Calculated properties

At the r²SCAN+rVV10 level, Ta7W in Pm-3 shows an average volume per atom of 18.0 Å³/atom.

At the r2SCAN meta-GGA level, CuAg3Au3Ga2 in P-62m shows an average volume per atom of 16.4 Å³/atom.

According to r²SCAN+rVV10, GdAg12Cd5GaSn5Te12Se12 in P1 has an average volume per atom of 29.7 Å³/atom.

According to HSEsol, S4O11 in P1 has an average volume per atom of 16.7 Å³/atom.

At the r²SCAN+rVV10 level, KSrCaYTe4 in Imma shows an average volume per atom of 34.8 Å³/atom.

According to r2SCAN meta-GGA, ZnThSe3 in Cmcm has an average volume per atom of 23.8 Å³/atom.

At the DFT (PBEsol) level, ScNbN2 in P6_3/mmc shows an average volume per atom of 10.6 Å³/atom.

According to vdW-DF-cx, α-PbO has an average volume per atom of 19.8 Å³/atom. Experiment gives it a volume of 19.83 Å³/atom (295 K, diffraction).